PBEsol gives Pt3Zn (#65) an average volume per atom of 14.6 Å³ per atom. In experiments on Pt3Zn (Pm-3m), the volume is 14.75 Å³/atom (diffraction).
HSE06 gives GeSi6C (P3m1) (+1.5% biaxial strain in the (0001) plane) an average volume per atom of 18.3 Å³ per atom.